DFT (r2SCAN) gives the molybdenum technetium silicide MoTc2Si (space group P42/mmc, #131) a magnetic moment per atom of 0.0 μB per atom.
DFT (r2SCAN) predicts that SSc2Si (space group R-3m, #166) has a volume of 19 Å^3/atom.
DFT (r2SCAN) gives La2O10Se3 (space group C2/c, #15) a volumetric mass density of 4.99 g/cc and an E_coh per atom of 4.85 eV per atom.
DFT (r2SCAN) predicts that NbZn2Ga (space group P42/mmc) has a phonon-limited resistivity at room temperature along the most conductive direction (r2SCAN, with any spin-orbit correction) of 7.03 μΩ-cm.
TASK predicts that As2Se3 (space group R-3m) has a theoretical band gap of 0.8 eV. Experimentally, As2Se3 (phase not stated) has an optical gap of 1.78 eV (single crystal, 298 K, photon energy where absorption coefficient is 100 cm-1).
TASK predicts that Cl2F2RaZn (space group Cmc21, #36) has a theoretical offset of the lowest direct gap above the band gap from the TASK meta-GGA of 0.07 eV.
r²SCAN+rVV10 gives GeInSn3Te5 (space group Cm, #8) a theoretical band gap of 0.0 eV.
DFT (r2SCAN) predicts that AgZnIn4 intermetallic (space group P4/nbm, #125) has a modulus of rigidity of 15 GPa and a tensile modulus of 41 GPa.
r²SCAN+rVV10 predicts that SiTa2Te4 (space group P21/c, #14) has a volumetric mass density of 8.22 g/cc, an energy above the convex hull of competing phases of -19 meV atom⁻¹ and an E_coh per atom of 4.95 eV per atom.
DFT (r2SCAN) gives H5Nb6O7Ta3 (space group P4/mmm, #123) a volumetric mass density of 8.95 g/cc, an energy above the convex hull of competing phases of 148 meV atom⁻¹, an E_coh per atom of 5.92 eV per atom and a total DOS at the Fermi energy of 0.38 per eV per atom.
strained cells' levels (r²SCAN, without spin-orbit coupling) gives the indium sulfide In4S3 (space group Pnnm, #58) (temperature: 600, bands: hse06, carriers: holes, doping: 19) a hole deformation potential of 2.7 eV.
hybrid DFT (HSE06) predicts that Ca3SiO (space group Pnma) has a theoretical direct band gap of 0.63 eV, a volumetric mass density of 2.62 g/cc and an energy above the convex hull of competing phases of -17 meV atom⁻¹. In the lab, Ca3SiO (Pnma) shows a band gap of 0.87 eV (powder, diffuse reflectance).
Boltzmann equation in PET-MAD, on a structure that the potential relaxed and DFT didn't predicts that MgO8P2Ti (space group C2/m, #12) (temperature: 300, grain: 20) has a direction-averaged lattice thermal conductivity at room temperature from the phonon BTE with a machine-learning interatomic potential of 3.95 W/(m·K), a κL along the highest-κL direction (BTE, MLIP, 300 K) of 4.88 W/(m·K), a lattice thermal conductivity along the least conductive direction at room temperature (BTE, machine-learned potential) of 2.19 W/(m·K), a κL anisotropy (max/min) at room temperature from the phonon BTE with an ML potential of 2.23, a Tr(κL)/3 of the isotope-pure crystal at room temperature from the phonon Boltzmann equation with an ML interatomic potential of 3.97 W/(m·K) and a mode-averaged relative phonon linewidth ⟨Γ/ω⟩ (MLFF + BTE, 300 K) of 3.99 %.
a photodiode's simulation (drift-diffusion, with HSE06's gap and AMSET on r²SCAN's bands) predicts that Ga6MgO12Si (space group R-3, #148) (wavelength: 193, thickness: 1200, diameter: 40, bias: 3, gap: HSE06, bands: semilocal) has a QE at 193 nm of 100 % and a J_sat of 3221.1 A/cm².
r²SCAN+U gives the magnesium vanadium oxide Mg3VO4 (space group Pm-3m, #221) (temperature: 300, grain: 20) a four-phonon contribution to the total scattering rate of heat-carrying phonons at room temperature (BTE, r2SCAN+U) of 8.2 % and a r2SCAN+U BTE phonon MFP at 50% thermal conductivity accumulation at room temperature of 85.7 nm.
DFT (r2SCAN) gives the scandium hafnium tantalum nitride Sc7Hf2TaN10 (space group P2/m, #10) a magnetic moment per atom of 0.0 μB per atom.
r²SCAN+D4 gives cinnabar-type HgSe a magnetic moment per atom of 0.0 μB per atom.
DFT (r2SCAN) predicts that MgAl2 intermetallic (space group P63/mmc, #194) has a volume of 18 Å^3/atom.
DFT (r2SCAN) gives β-AgMgSb (space group P4/nmm, #129) a heat of formation of -0.2 eV per atom.
DFT (r2SCAN) gives the magnesium nickel oxide Mg2NiO3 (space group P-3m1, #164) a volume of 9 Å^3/atom.
G0W0 with spin-orbit coupling predicts that Sr3CaB8O16 (space group P-1) has a theoretical band gap of 8.8 eV.
DFT (PBEsol) predicts that the copper palladium telluride CuPdTe2 (space group P-3m1, #164) has a volumetric mass density of 8.66 g/cc, an energy above the convex hull of competing phases of 65 meV atom⁻¹ and a total DOS at the Fermi energy of 0.44 per eV per atom.
DFT (r2SCAN) predicts that the (010) surface of GeSi3C4 (space group Pmc21) has an E_vac − E_VBM of 5.5 eV.
DFT (r2SCAN) gives GeMnO4 (space group Cmmm, #65) (temperature: 300) a four-phonon (4ph) share of scattering among the phonons responsible for heat transport at room temperature from the Peierls–Boltzmann equation in r2SCAN of 3.6 %, a phonon mean free path at 50% cumulative lattice thermal conductivity at room temperature (BTE, r2SCAN) of 72.7 nm and a phonon thermal conductivity divided by linear expansion coefficient at room temperature from r2SCAN of 8.89 MW/m.
the Boltzmann equation for a metal (on r²SCAN's electron-phonon coupling, with PBEsol's spin-orbit correction) predicts that HfAl3 (space group I4/mmm) (spin-orbit: if heavy) has an intrinsic (phonon-limited) resistivity ρ at room temperature of 13.93 μΩ-cm, a phonon-limited resistivity at room temperature along the most conductive direction (r2SCAN, with any spin-orbit correction) of 11.23 μΩ-cm, a r2SCAN electrical resistivity anisotropy ratio (max/min, including any SOC correction) of 2.38, an electron mean free path λ at room temperature (r2SCAN, with any SOC correction) of 14.4 nm, a Drude relaxation time at room temperature (r2SCAN, with any spin-orbit correction) of 17.7 fs and an electrical resistivity of a square nanowire 8 nm wide at room temperature (r2SCAN, with any SOC correction) of 29.5 μΩ-cm.
DFT (r2SCAN) gives ScS2 (space group C2/m) a volumetric mass density of 2.83 g/cc, an energy above the convex hull of competing phases of 74 meV atom⁻¹ and an E_coh per atom of 5.07 eV per atom.
hybrid DFT (HSE06) gives Ag2ZnSnS4 (space group Pm) a theoretical band gap of 1.0 eV.
HSE06, with r²SCAN's spin-orbit correction predicts that the cobalt gold oxide CoAuO2 (space group R-3m, #166) (wavelength: 500, thickness: 600, diameter: 10, bias: 0.5, gap: HSE06, bands: semilocal) has a theoretical photodiode band gap of 1.27 eV.
r²SCANh predicts that Ag3AsS4 (space group Pmn21, #31) has an εs of 9.
DFT (r2SCAN) predicts that B4C3ScZr4 (space group P3m1, #156) has an unscreened plasma frequency ωp from the r²SCAN functional of 2.78 eV, a r2SCAN square-wire resistivity ρ (w = 8 nm, T = 300 K) of 61.0 μΩ-cm, an electrical resistivity due to phonon scattering at 77 K, calculated with Ziman's formula and the r2SCAN functional of 2.56 μΩ-cm, a Drude mean free time of electrons at room temperature from the r2SCAN functional of 12.7 fs, a phonon-limited TCR at room temperature of 0.505 % per K and a ratio of the largest to the smallest principal resistivity calculated with r2SCAN of 2.62.
DFT (r2SCAN) gives the (015) facet of lithium bismuth sulfide LiBiS2 (space group Pnma, #62) a surface energy σ of 0.3 J/m2.
r²SCAN+rVV10 gives the tantalum carbide TaC (space group P63/mmc, #194) a heat of formation of -0.7 eV per atom. Measurements on TaC (Fm-3m) find a formation enthalpy of -143.6 kJ/mol (298 K).